In experiments on Ac2O3 (P-3m1), the volume is 18.16 Å³/atom (diffraction). According to HSE, trigonal actinium(III) oxide in P-3m1, trigonal has an atomic volume of 18.2 Å^3/atom.
At the PET-MAD-S 1.6 (machine-learned potential) level, Rb2Ag2SeTe in P-6m2 shows an atomic volume of 32.2 Å^3/atom.
According to GGA-PBEsol, rhombohedral MgCd4S2Te3 in R3m, rhombohedral has an atomic volume of 29.9 Å^3/atom.
At the WC level, orthorhombic Sc4NSe3 in Cmmm, orthorhombic shows an atomic volume of 17.6 Å^3/atom.